cubic Nd₃AlC in Pm-3m | r²SCAN | bare intraband plasma frequency ħω_p 1.83 eV | lowest plasmon energy 7.26 eV | solar energy absorption of an opaque layer 50 % | daylight transmission at 10 nm thickness 21 % | average interband ε₂ between 800 and 2500 nm 23
monoclinic Na₃Mn₂InSe₆ in C2/m | r²SCAN | plasma frequency 1.50 eV | vF,rms 2.21 ×10⁵ m/s | product of electrical resistivity ρ and carrier mean free path λ 52.0 ×10⁻¹⁶ Ω m² | lowest plasma frequency ωp 1.03 eV | largest intraband plasma frequency 1.69 eV | electrical resistivity times electron mean free path (ρ·λ) for transport along the best axis 42.2 ×10⁻¹⁶ Ω m²
triclinic RbNa₂MnI₆ in P1 | r²SCAN+U+rVV10 | per-atom electron population of the occupied Rb(4p) states 6.0 | barycentre of the filled part of the Rb 4p band referenced to the Fermi energy -10.11 eV | per-atom electron population of the occupied Mn(3d) states 5.3 | barycentre of the filled part of the Mn 3d band referenced to the Fermi energy -4.15 eV | per-atom electron population of the occupied I(5p) states 5.5 | barycentre of the filled part of the I 5p band referenced to the Fermi energy -1.45 eV
hexagonal Ti₅AgSn₃ in P6₃/mcm | r²SCAN | ΔEf -0.33 eV/atom
monoclinic SrSO₃ (strontium sulphite) in P2₁/m | HSE06 | theoretical energy gap 5.97 eV
BaRhIr2Ga4 in R-3m | r²SCAN | density of states at the Fermi energy 0.39 per eV per atom
orthorhombic Y₄Mg₂C in Cmmm | r²SCAN | average interband ε₂ between 800 and 2500 nm 29
rhombohedral Zr₂Co₃Pt in R-3m | r²SCAN | shear elastic modulus 77.5 GPa | E-modulus 202 GPa | Poisson coefficient 0.30 | D_calc 10.2 g cm⁻³ | modulus of hydrostatic compression 166 GPa | universal anisotropy index A^U 0.30
tetragonal Cs₅P₅Se₁₂ in P-4 | r²SCAN+rVV10 | volume 32.9 A^3/atom; vs measured: volume 33.46 Å³/atom (292 K, diffraction)
orthorhombic La₃Y₂Mg₃ in Immm | r²SCAN | distance between the nearest yttrium and magnesium atoms 3.26 angstrom | distance between the nearest lanthanum and magnesium atoms 3.41 angstrom
tetragonal MgZr₄Zn in P4/mmm | r²SCAN | ρ × λ (worst axis) 23.8 ×10⁻¹⁶ Ω m²
tetragonal La₃Y₂Mg in P4/mmm | r²SCAN | net spin moment 0.16 μB/atom
rhombohedral La₃Pd₇B₂ in R-3m | r²SCAN | ratio of absorption cross-section to particle volume for a small sphere suspended in water at wavelengths of 400 to 700 nm 15 μm²/μm³ | ratio of absorption cross-section to particle volume for a small sphere suspended in water at wavelengths of 700 to 1350 nm 5.3 μm²/μm³
orthorhombic MoAl₆ in Cmcm | r²SCAN | reflectance at 450 nm 56 % | reflectance at 550 nm 53 % | reflectance at 633 nm 54 % | reflectance at 650 nm 54 %
La6Os2PtBr3 in C2/m | r²SCAN+rVV10 | DOS at EF with SOC 0.39 per eV per atom
rhombohedral Ce₄NbO₁₀ in R-3m | r²SCAN+U | real dielectric function ε1(633 nm) 7.3 | dielectric loss factor ε″ at 633 nm wavelength 0.13
Ru2ZnB2 in Cmmm | r²SCAN (remark: metallic, and in good metals electrons carry most of the heat) | bulk/shear modulus ratio 2.17 | longitudinal sound velocity vL 6.18 km/s | transverse sound velocity 3.30 km/s | Debye sound velocity vD 3.69 km/s | Debye temperature 502 K | κ_min 1.5 W/(m K)
AgCrNpO6 in P-31c | r²SCAN+U | Ag magnetic moment -0.41 μB | Cr magnetic moment 1.75 μB | Np magnetic moment 1.16 μB | O magnetic moment -0.19 μB
tetragonal Rb₂PaI₅Br in I4mm | r²SCAN+rVV10 | volume 44.0 A^3/atom
Ti5Nb5P6 in Amm2 | r²SCAN | real dielectric function ε1(633 nm) -1.3 | dielectric loss factor ε″ at 633 nm wavelength 26
monoclinic RhAu₂Sn₄ in C2/m | r²SCAN | average QTAIM charge of Rh -0.76 e | average QTAIM charge of Au -0.84 e | average QTAIM charge of Sn 0.61 e
tetragonal ZrTi₃Fe₂ in P4/mmm | r²SCAN | per-atom electron population of the occupied Zr(4d) states 3.4 | barycentre of the filled part of the Zr 4d band referenced to the Fermi energy -1.30 eV | per-atom electron population of the occupied Ti(3d) states 2.9 | barycentre of the filled part of the Ti 3d band referenced to the Fermi energy -1.78 eV | per-atom electron population of the occupied Fe(3d) states 6.9 | barycentre of the filled part of the Fe 3d band referenced to the Fermi energy -1.93 eV
orthorhombic ZnSnSbP in I2₁2₁2₁ | r²SCAN+rVV10 shifted to the HSE06 gap | theoretical onset–gap separation (E_onset − E_gap) 0.18 eV | threshold energy for direct absorption of 10 per micrometer 1.72 eV | α_direct at λ = 589 nm 30 per μm | photovoltaic efficiency limit of a 0.5 μm film from direct optical transitions 13.8 %
orthorhombic Sr₂Pt₃Zn₅ in Ibam | r²SCAN | real dielectric function ε1(633 nm) -9.1 | dielectric loss factor ε″ at 633 nm wavelength 16